Calculated properties

r²SCAN+rVV10 gives Bi3CuTi3Mg2 [P6_3/mcm] a largest atomic moment of 0.78 μB, a magnetisation of 0.00 T, a size of the spin polarisation at Fermi level of 0.0 % and a lead of parallel spins over the best other order of -36 meV per magnetic atom.

r2SCAN predicts that Co2ZrGe2 [I4/mmm] has a largest atomic moment of 0.61 μB, a magnetisation of 0.00 T, a size of the spin polarisation at Fermi level of 0.0 % and a lead of parallel spins over the best other order of -6 meV per magnetic atom.

r2SCAN gives MgScGe [Pnma] a largest atomic moment of 0.21 μB, a magnetisation of 0.09 T, a size of the spin polarisation at Fermi level of 11 % and a lead of parallel spins over the best other order of 6 meV per magnetic atom.

r2SCAN gives PdFeSc2 [Fm-3m] a largest atomic moment of 1.99 μB, a magnetisation of 0.00 T, a size of the spin polarisation at Fermi level of 0.0 % and a lead of parallel spins over the best other order of -61.3 meV per magnetic atom.

r2SCAN predicts that YLa2Li5 [P4/mmm] has a largest atomic moment of 0.52 μB, a magnetisation of 0.09 T, a size of the spin polarisation at Fermi level of 4 % and a lead of parallel spins over the best other order of 2.3 meV per magnetic atom.

r2SCAN gives URhC2 [Pmmn] a largest atomic moment of 1.35 μB, a magnetisation of 0.00 T, a size of the spin polarisation at Fermi level of 0.0 % and a lead of parallel spins over the best other order of -15.7 meV per magnetic atom.

r2SCAN gives Mo2O5 [Cmmm] a largest atomic moment of 0.23 μB, a magnetisation of 0.00 T, a size of the spin polarisation at Fermi level of 0.0 % and a lead of parallel spins over the best other order of -12.8 meV per magnetic atom.

r²SCAN+rVV10 predicts that AuMn2NaP2 [I4mm] has a largest atomic moment of 3.61 μB, a magnetisation of 0.00 T and a lead of parallel spins over the best other order of -468 meV per magnetic atom.

r2SCAN gives OsCaLiH6 [I-4m2] (remark: the magnetic order is undecided) a largest atomic moment of 0.36 μB, a magnetisation of 0.00 T and a lead of parallel spins over the best other order of 0.0 meV per magnetic atom.

HSE06 predicts that HgTaO3 [Amm2] has a largest atomic moment of 0.18 μB and a magnetisation of 0.08 T.

r2SCAN gives CuScH2 [P4/mmm] a largest atomic moment of 0.20 μB, a magnetisation of 0.11 T, a size of the spin polarisation at Fermi level of 0.0 % and a lead of parallel spins over the best other order of 7 meV per magnetic atom.

r2SCAN predicts that Li2NiRu3Si2 [R-3m] (remark: the magnetic order is undecided) has a largest atomic moment of 0.48 μB, a magnetisation of 0.12 T, a size of the spin polarisation at Fermi level of 27 % and a lead of parallel spins over the best other order of 1.3 meV per magnetic atom.

r2SCAN predicts that FeIr3 [Cmmm] has a largest atomic moment of 3.26 μB, a magnetisation of 0.00 T, a size of the spin polarisation at Fermi level of 0.0 % and a lead of parallel spins over the best other order of -134 meV per magnetic atom.

r2SCAN gives PtMnLa2O6 [R-3] a largest atomic moment of 3.84 μB, a magnetisation of 0.00 T and a lead of parallel spins over the best other order of -59 meV per magnetic atom.

r2SCAN gives Nb2ReRh [Fm-3m] a largest atomic moment of 0.57 μB, a magnetisation of 0.00 T, a size of the spin polarisation at Fermi level of 0.0 % and a lead of parallel spins over the best other order of -17 meV per magnetic atom.

r2SCAN predicts that Ir2Ba [Fd-3m] has a largest atomic moment of 0.28 μB, a magnetisation of 0.10 T, a size of the spin polarisation at Fermi level of 4 % and a lead of parallel spins over the best other order of 6 meV per magnetic atom.

r2SCAN predicts that HfTlS2 [P6_3/mmc] (remark: the magnetic order is undecided) has a largest atomic moment of 0.16 μB, a magnetisation of 0.05 T, a size of the spin polarisation at Fermi level of 58 % and a lead of parallel spins over the best other order of 1 meV per magnetic atom.

r2SCAN gives AlMn4B4 [Immm] a largest atomic moment of 2.40 μB, a magnetisation of 0.00 T, a size of the spin polarisation at Fermi level of 0.0 % and a lead of parallel spins over the best other order of -12 meV per magnetic atom.

r2SCAN predicts that 3R-NbS2 [R3m] (remark: the magnetic order is undecided) has a largest atomic moment of 0.46 μB, a magnetisation of 0.16 T, a size of the spin polarisation at Fermi level of 74 % and a lead of parallel spins over the best other order of 2 meV per magnetic atom.

r²SCAN+rVV10 predicts that MnBaSbF [P4/nmm] has a largest atomic moment of 4.17 μB, a magnetisation of 0.00 T and a lead of parallel spins over the best other order of -328 meV per magnetic atom. Measurements on it find an ordered moment of 3.66 μB (tetragonal ZrCuSiAs-type, for Mn, 4 K, neutron powder diffraction).

r2SCAN gives CrBaH3 [Pm-3m] a largest atomic moment of 3.27 μB, a magnetisation of 0.78 T, a size of the spin polarisation at Fermi level of 2 % and a lead of parallel spins over the best other order of 126 meV per magnetic atom.

r²SCAN+rVV10 gives NiCsP [Cmcm] a largest atomic moment of 0.43 μB, a magnetisation of 0.00 T, a size of the spin polarisation at Fermi level of 0.0 % and a lead of parallel spins over the best other order of -7 meV per magnetic atom.

r2SCAN predicts that Bi2ReZr6 [P-62m] (remark: the magnetic order is undecided) has a largest atomic moment of 0.09 μB, a magnetisation of 0.03 T, a size of the spin polarisation at Fermi level of 12 % and a lead of parallel spins over the best other order of 2 meV per magnetic atom.

r²SCAN+U predicts that La2CoMnO6 [R-3] has a largest atomic moment of 2.76 μB and a magnetisation of 0.59 T. In the lab, La2CoMnO6 (P21/c) shows a saturation moment per atom of 0.568 μB (powder, 5 K, vibrating-sample magnetometry at 5 T).